Calculated properties

Compound & Symmetry & System & Method & E$_{vac}$ − E$_{VBM}$ (DD-RSH-CAM, lowest-energy surface) [eV] & EA (DD-RSH-CAM) [eV] & experiment \\
\hline
SnI$_{2}$ & P$\bar{3}$m1 & (0001) facet & DD-RSH-CAM, with the vacuum from r²SCAN+rVV10 & 5.90 & 3.46 & SnI2 (C2/m): ionisation energy 5.64 eV (film, UPS) \\